1. thallium bismuth diselenide (R3m, No. 160): DFT-HSE06 theoretical smallest direct gap 0.832 eV
2. ZrCaGeO<sub>5</sub> (C2/c, No. 15): DFT-PBEsol electron effective mass 0.49 electron masses
3. K2LiScBr6 (I4/m): DFT-PBEsol formation energy -1.8 eV per atom
4. IrLiO<sub>2</sub> (P-3m1, No. 164): DFT-PBEsol (remark: doubtful: the cell is unstable against strain in DFT) elastic constant C11 232.9 GPa, elastic constant C12 76.22 GPa, elastic constant C13 33.67 GPa, elastic constant C33 216.2 GPa, elastic constant C44 -4.27 GPa
5. TaNb5AsSb5 (Imm2): MACE-MPA-0 (machine-learned potential) bulk modulus 152 GPa
6. CaAl2S4 (R-3m): HSE06+D3(BJ) theoretical band gap 2.9 eV; vs observed: CaAl2S4 (Fddd): band gap = 4.63 eV (single crystal, 300 K, optical energy gap)
7. BaLiAs (P-6m2, No. 187): optB88-vdW elastic constant C33 78.81 GPa, elastic constant C44 17.61 GPa, Poisson's ratio (Hill average) 0.225, longitudinal speed of sound in a polycrystal 3.893 km/s, transverse speed of sound in a polycrystal 2.320 km/s, elastic Debye temperature 254.0 K
8. Hf<sub>4</sub>AsGeN<sub>2</sub> (P-6m2, No. 187), on the lattice of Hf4AuGeN2: DFT-PBEsol phonon-limited resistivity at 300 K 22 μΩ cm
9. HfVI6 (C2/m): HSE06+D3(BJ) magnetic moment 0.0 μB per atom
10. AlGa<sub>3</sub>P<sub>2</sub>As<sub>2</sub> (Pmm2, No. 25): DFT-PBEsol volume 21 Å³ per atom
11. HgNa<sub>2</sub>Te<sub>2</sub> (I4/mmm, No. 139): DFT (LDA) electron effective mass 0.23 electron masses
12. LiSi<sub>2</sub>P<sub>3</sub> (Imm2, No. 44): SOGGA11-X theoretical smallest direct gap 2.625 eV
13. Ti<sub>3</sub>S<sub>2</sub>Se<sub>4</sub> (P3m1, No. 156): DFT (LDA) density of states within about 0.2 eV of the Fermi level 0.304 states/eV per atom
14. Mo<sub>3</sub>Ta<sub>2</sub>W (Cmm2, No. 35): EAM (force field) volume 16 Å³ per atom
15. Mn<sub>3</sub>BeTe<sub>4</sub> (Cm, No. 8): DFT-PBEsol lattice constant a 7.092 Å, lattice constant b 4.207 Å, lattice constant c 14.44 Å, density 5.273 g/cm³, mean distance to the nearest neighbour 2.561 Å, β of the conventional cell 90.15 °
16. RuRh (Pm-3m, No. 221): DFT-PBEsol (remark: without LO-TO splitting) highest zone-center phonon 173 cm⁻¹
17. CuAgZn (P3m1, No. 156): DFT-PBEsol (remark: doubtful) phonon-limited resistivity at 300 K 4 μΩ cm
18. MoLaNAs (P4/nmm, No. 129), on the lattice of LaRuNAs: DFT-r2SCAN theoretical band gap 0.0 eV
19. Zn<sub>2</sub>LiNaK<sub>2</sub>Te<sub>4</sub> (C222, No. 21): r²SCANh theoretical band gap 2.3 eV
20. RbAg3Te2 (P-3m1): RS-DDH theoretical band gap 2.8 eV
21. NaScSSe (R3m, No. 160): DFT-HSE06 volume 24 Å³ per atom
22. InYSc<sub>6</sub>O<sub>12</sub> (R-3, No. 148): DFT-HSE06 theoretical band gap 5.9 eV
23. Au<sub>4</sub>SrSb (F-43m, No. 216): DFT-PBEsol Drude plasma energy (mean over directions) 3.542 eV, resistivity times mean free path, ρλ (mean over directions) 22.12 10⁻¹⁶ Ω m², Poisson's ratio (Hill average) 0.386, longitudinal speed of sound in a polycrystal 3.266 km/s, transverse speed of sound in a polycrystal 1.408 km/s, elastic Debye temperature 171.7 K
24. MgBeZn4Se2Te4 (Cm): r²SCAN-L (remark: doubtful) hole mass (harmonic mean over directions) 0.331 m_e